crystal	space group	case	functional	remark	result	experiment
ordered W₀.₈₇₅Mo₀.₁₂₅	Pm-3	-	PBE	doubtful	density of states within about 0.2 eV of the Fermi level 0.324 states/eV per atom	-
rock-salt SnAs	Fm-3m	-1% axial strain in the [001] direction	PBEsol+SOC	-	theoretical band gap 0.0 eV	-
Sn₂CuAg	P-3m1	-	r²SCAN	-	elastic Debye temperature 231.1 K	-
Al2NP	R3m	-2.4% biaxial strain in the (0001) plane	PBE+D3(BJ)	-	bulk modulus 124 GPa	-
Al₂GaP₂As	P3m1	(0001) plane strained biaxially by +3%, remaining dimensions unchanged	PET-MAD-S 1.6 (machine-learned potential)	-	energy relative to the unstrained cell 20.95 meV/atom; mean in-plane stress, positive in tension 4.958 GPa	-
rock-salt NaBr	Fm-3m	external pressure of 6 GPa	PBEsol	without LO-TO splitting	highest zone-center phonon frequency 206 cm-1	NaBr (Fm-3m): highest zone-centre phonon = 135 cm⁻¹ (film, far-infrared transmission)
rock-salt ZrN	Fm-3m	(001) plane strained biaxially by -0.75%	r²SCAN	-	resistivity from phonons at 300 K (in the basal plane) 13.31 μΩ cm; resistivity from phonons at 300 K (along c) 14.96 μΩ cm; electron-phonon coupling constant λ 0.828; electrons' mean free path at 300 K 4.972 nm	unstrained ZrN (Fm-3m): resistivity = 20 μΩ cm (ceramic), electron–phonon coupling constant = 0.67; unstrained ZrN (NaCl type, Fm-3m): resistivity = 13.6 μΩ cm (298 K)
ordered In₀.₅Al₀.₅P	P-4m2	(100) plane strained biaxially by +2.4%, remaining dimensions unchanged	GLLB-SC	doubtful	mean electron effective mass 0.32 m_e	-
CsAu	Pm-3m	-1% biaxial strain in the (001) plane	HSE06	-	theoretical smallest direct gap 1.455 eV	-
B2 TiRu	-	-	PW91	-	density of states within about 0.2 eV of the Fermi level 0.275 states/eV per atom; mean Fermi velocity 6.569 10⁵ m/s; shear modulus (Hill average) 106.0 GPa; Young's modulus (Hill average) 273.6 GPa; elastic constant C11 416.9 GPa; elastic constant C12 117.7 GPa	-
half-Heusler MgLiAs	-	-	PBEsol	without LO-TO splitting	highest zone-center phonon frequency 321 cm-1	-
KO₃Cl phase II	R3m	-	PBEsol	-	shear modulus (Hill average) 10.74 GPa; Young's modulus (Hill average) 26.47 GPa; elastic constant C11 41.70 GPa; elastic constant C12 12.96 GPa; elastic constant C13 11.78 GPa	-